Computed values

1. cubic Na3OCl [Pm-3m]: MACE-MPA-0+D3(BJ) (machine-learned potential) cell volume per atom 18.2 Å3/atom [experiment: volume = 18.18 Å³/atom (diffraction)]
2. Ga2Se2Te, ultrathin sheet, with the lattice vectors of Sb2Se2Te: DFT-PBE nearest-neighbor distance averaged over all atoms 2.741 angstrom, out-of-plane distance between the outermost atoms 5.924 angstrom, mean distance between the gallium site and the 6 closest atoms 2.821 angstrom